ordered Sc₀.₅Al₀.₅N in P4/mmm, #123 (under uniaxial strain of +3.6% in the [110] direction, other dimensions fixed) was studied in B3LYP, where its calculated smallest direct gap equals 2.342 eV. RuIrSi₂ (ruthenium iridium silicide) in P4/mmm, #123 was studied in SCAN, where its formation energy equals -0.52 eV per atom. Measurements on SiC (3C, F-43m) at ambient pressure find a hole mass of 0.45 m_e. Within PW91, 3C-SiC in F-43m (at 5 GPa) is found to have a hole mass (harmonic mean over directions) of 0.511 m_e. Within PBEsol, delta-AuSn in P6₃/mmc, #194 is found to have a density of states within about 0.2 eV of the Fermi level of 0.326 states/eV per atom, a mean Fermi velocity of 11.49 10⁵ m/s, a Drude plasma energy (mean over directions) of 7.354 eV, a Drude plasma energy (in the basal plane) of 7.592 eV, a Drude plasma energy (along c) of 6.853 eV and a resistivity times mean free path, ρλ (mean over directions) of 10.93 10⁻¹⁶ Ω m². In experiments on LaRh2 (Fd-3m), a = 7.646 Å (C15, X-ray diffraction). Within PBEsol, C15 LaRh2 in Fd-3m is found to have a density of 10.52 g/cm³, a mean distance to the nearest neighbour of 2.834 Å, a lattice constant a of 7.579 Å and a mean distance from the Rh site to its 6 nearest neighbours of 2.679 Å. As measured, unstrained Na2Se (Fm-3m) has a volume of 26.31 Å³/atom (diffraction). Within PBEsol, antifluorite Na₂Se ((110) plane strained biaxially by -1%) is found to have a volume of 25.6 Å³ per atom. As measured, GaN (wurtzite, P63mc) has a bulk modulus of 203 GPa. beta-GaN was studied in PET-OMAD-S (machine-learned potential), where its bulk modulus equals 180 GPa. Within PET-OMat-S (machine-learned potential), RuNbCN in R3m, #160 (remark: without LO-TO splitting) is found to have a highest zone-center phonon of 684 cm⁻¹. Within PET-OMat-S (machine-learned potential), TaTiC in P3m1 (remark: doubtful: the cell is unstable against strain in DFT) is found to have an elastic constant C44 of 54.08 GPa, a Poisson's ratio (Hill average) of 0.303, a longitudinal speed of sound in a polycrystal of 5.478 km/s, a transverse speed of sound in a polycrystal of 2.912 km/s and an elastic Debye temperature of 406.4 K. Ga₂PBi in I4̄2d, #122 was studied in PBEsol, where its elastic constant C44 equals 44.24 GPa, its Poisson's ratio (Hill average) equals 0.257, its longitudinal speed of sound in a polycrystal equals 4.085 km/s, its transverse speed of sound in a polycrystal equals 2.337 km/s and its elastic Debye temperature equals 264.2 K. Within PBEsol, CaSi₂Ge₂ in P3̄m1, #164 is found to have a resistivity from phonons at 300 K (in the basal plane) of 16.29 μΩ cm, a resistivity from phonons at 300 K (along c) of 37.13 μΩ cm, an electron-phonon coupling constant λ of 0.360 and an electrons' mean free path at 300 K of 11.44 nm. In the lab, unstrained GaAs (cubic, F-43m) shows a band gap of 1.42 eV (direct). Within GW (G0W0@PBE), GaAs (gallium arsenide) (+2.4% uniaxial strain parallel to [110]) is found to have a calculated smallest direct gap of 1.090 eV. ordered Mg₀.₅Zn₀.₅Se in P3m1, #156 was studied in r2SCAN, where its electron effective mass equals 0.16 electron masses. Within PBEsol, NaPb intermetallic in P4/mmm, #123 is found to have a bulk modulus of 27 GPa. Within PBEsol, beta-PdZn in P4/mmm, #123 is found to have a resistivity from phonons at 300 K (in the basal plane) of 4.821 μΩ cm, a resistivity from phonons at 300 K (along c) of 2.643 μΩ cm, an electron-phonon coupling constant λ of 0.166 and an electrons' mean free path at 300 K of 31.54 nm. Within PBE, KTaSe₃ (potassium tantalum selenide) in Pm3̄m, #221 is found to have a density of states within about 0.2 eV of the Fermi level of 0.441 states/eV per atom. Zr₂ScB₆ (zirconium scandium boride) in R3̄m, #166 was studied in LDA, where its bulk modulus equals 245 GPa. Within PBEsol, AlBP₂ in R3m, #160 is found to have a bulk modulus of 108 GPa. Zn2STe in P-4m2 was studied in rev-vdW-DF2, where its hole mass (harmonic mean over directions) equals 0.220 m_e. Within PBEsol, rock-salt ZrC (sheared by +2.25% between the [110] and [001] axes) is found to have an electron-phonon coupling constant λ of 0.172 and an electrons' mean free path at 300 K of 22.17 nm. Experimentally, CuGaTe2 (I-42d) has a longitudinal speed of sound of 3.817 km/s, a transverse speed of sound of 2.072 km/s and a Debye temperature of 183 K (chalcopyrite). Within PET-OMAD-S (machine-learned potential), chalcopyrite CuGaTe₂ is found to have an elastic constant C44 of 30.92 GPa, a highest zone-centre vibration of the computed cell of 201.7 cm⁻¹, a Poisson's ratio (Hill average) of 0.316, a longitudinal speed of sound in a polycrystal of 3.724 km/s, a transverse speed of sound in a polycrystal of 1.933 km/s and an elastic Debye temperature of 214.9 K. Within SevenNet-0 (machine-learned potential), CdO in Fm-3m (+0.75% biaxial strain in the (111) plane) is found to have a lowest optical phonon at the zone centre (negative if imaginary) of 228.0 cm⁻¹. NbPd₃ intermetallic in I4/mmm, #139 (at the lattice parameters of NbNi₃) was studied in PBEsol+SOC, where its calculated band gap equals 0.00 eV. Experiment gives Ga (Cmce) at ambient pressure a volume of 19.59 Å³/atom (diffraction). Ga in Cmce (at 20 GPa) was studied in PBEsol, where its volume equals 15.6 Å³ per atom.